formula; symmetry; case; observed; functional; remark; result
Ga4PAsSb2; P1, no. 1; -; -; DFT (LDA); doubtful: it includes the strain energy of another functional's geometry; formation energy per atom -0.19 eV/atom
SrGa2P2; P63/mmc, no. 194; cell parameters taken from CaGa2P2; -; PET-OMAD-S (machine-learned potential); -; "G_VRH 49.09 GPa; Hill-averaged Young's modulus 122.3 GPa; C11 146.3 GPa; C12 51.51 GPa; C13 46.98 GPa; C33 137.5 GPa"
RbNbSe3; Amm2, no. 38; -; -; SevenNet-l3i5 (machine-learned potential); -; "G_VRH 12.04 GPa; Hill-averaged Young's modulus 33.12 GPa; Hill-averaged Poisson ratio 0.375; v_L (polycrystal) 3.535 km/s; polycrystalline shear wave velocity 1.581 km/s; elastic Debye temperature θ_D 173.6 K"
calcite-type zinc(II) carbonate; -; -; volume 9.39 Å³/atom (diffraction); DFT-PBEsol; -; volume 9.3 A^3/atom
HfZrSe4; -; 2D sheet, ε_xx = +3%, other strain components zero, x ∥ shortest lattice vector; -; DFT (LDA); -; conduction band minimum below the vacuum level 5.35 eV
CdHg4ZnSe6; Cm; -; -; Stillinger-Weber (force field); -; volume 27.1 A^3/atom
YV2CoH6; Amm2, no. 38; -; -; PET-OMat-S (machine-learned potential); -; lowest optical-branch frequency at the BZ center (negative for an imaginary mode) -544.5 1/cm
TiNbAl6; Cmmm, no. 65; uniaxial strain ∥ [100]: -1.5%, transverse dimensions constant; -; DFT-PBE; -; theoretical bandgap energy 0.00 eV
Cs2ZnBr4 (caesium tetrabromozincate); Pnma, no. 62; uniaxial [010] strain of +1%; unstrained Cs2ZnBr4 (Pnma): volume 38.24 Å³/atom (diffraction); DFT-r2SCAN; -; volume 38.8 A^3/atom
PbCdSSe; R3m, no. 160; -; -; BLYP; -; lowest optical-branch frequency at the BZ center (negative for an imaginary mode) 22.73 1/cm
TaMo3S5Se3; P3m1, no. 156; under biaxial strain of +3% in the (0001) plane, other dimensions fixed; -; r2SCAN+D3(BJ); -; "mean nearest-neighbour distance 2.486 Å; shortest center-to-vertex distance in the S coordination polyhedron 2.439 Å; maximum first-shell bond length around sulfur 2.481 Å"
In3GaP2As2; P3m1, no. 156; -; -; MACE-MPA-0 (machine-learned potential); -; formation energy per atom -0.26 eV/atom
K2WBr3I3; R3m, no. 160; -; -; PET-OMat-S (machine-learned potential); -; volume 38.9 A^3/atom
high-temperature clinoenstatite (magnesium metasilicate); C2/c, no. 15; uniaxial [100] strain of +0.5%; unstrained MgSiO3 (Pbca): volume 10.43 Å³/atom (diffraction); PET-OMAD-S (machine-learned potential); -; volume 10.9 A^3/atom
NaCuH2S2; C2, no. 5; -; -; DFT-PBEsol; without LO-TO splitting; highest optical phonon frequency at Γ 2379 1/cm
Cu2NF; P-4m2, no. 115; -; -; DFT-PBE; -; volume 12.1 A^3/atom
HgGaSSe; -; 2D sheet, biaxial strain ε_∥ = +1%; -; DFT (LDA); -; theoretical bandgap energy 0.00 eV
cubic perovskite lanthanum aluminium oxide; -; -; volume 11.08 Å³/atom (diffraction); DFT-PBEsol; -; volume 10.8 A^3/atom
TiYAl2O6; P4/mmm, no. 123; -; -; MACE-MPA-0 (machine-learned potential); -; "G_VRH 105.8 GPa; Hill-averaged Young's modulus 271.0 GPa; C11 389.8 GPa; C12 120.4 GPa; C13 117.8 GPa; C33 367.1 GPa"
ZrWS2; Pmm2, no. 25; uniaxial [010] strain of -1%; -; rev-vdW-DF2; -; volume 16.0 A^3/atom
TmAu; Pm-3m, no. 221; cell parameters taken from TmHg; -; DFT-r2SCAN; doubtful: the average over energy may be far from the value at the Fermi level itself, and can even change the other way; "DOS within ~0.2 eV of E_F 4.125 states/eV per atom; average v_F 1.263 10⁵ m/s; spin polarization around the Fermi energy -85.25 %"
K2Mn2O3; P21/c; -2.25% biaxial strain in the (100) plane; -; PET-OMat-S (machine-learned potential); -; volume 16.7 A^3/atom
LuAgV4O12; P-1, no. 2; (001) biaxial strain, ε = -1%; -; MACE-MPA-0 (machine-learned potential); -; volume 15.7 A^3/atom
GeSi2; Imm2; +1.6% biaxial strain in the (001) plane, other dimensions held; -; DFT-r2SCAN; -; lowest optical-branch frequency at the BZ center (negative for an imaginary mode) 109.2 1/cm
Ga2CuSn; Pmm2, no. 25; -; -; DFT-r2SCAN; doubtful; average v_F 9.605 10⁵ m/s
CdGa2SnO6; P-6m2; -; -; PBEsol+D3(BJ); doubtful: it includes the strain energy of another functional's geometry; formation energy per atom -1.30 eV/atom
Na2CdSi; F-43m, no. 216; -; -; DFT (LDA); -; "G_VRH 22.77 GPa; Hill-averaged Young's modulus 58.14 GPa; C11 64.35 GPa; C12 32.92 GPa; C44 29.20 GPa; Hill-averaged Poisson ratio 0.277"
K2Ag2SeTe; P4mm, no. 99; -; -; PBE+D3; -; "G_VRH 10.87 GPa; Hill-averaged Young's modulus 28.50 GPa; C11 47.70 GPa; C12 5.95 GPa; C13 19.26 GPa"
Hf6CN5; C2/m, no. 12; -; -; DFT (LDA); -; theoretical bandgap energy 0.00 eV
GeSiO4; C2, no. 5; at 6 GPa; -; HSE06@PBE; -; theoretical smallest valence-to-conduction band gap at the same k-point 6.224 eV
CaZrMoO6; P312; -; -; HSE06@PBE; -; theoretical smallest valence-to-conduction band gap at the same k-point 4.710 eV
In2Ga3Al3N8; Pm, no. 6; under biaxial strain of -3% in the (001) plane, other dimensions fixed; -; DFT-r2SCAN; -; theoretical bandgap energy 1.45 eV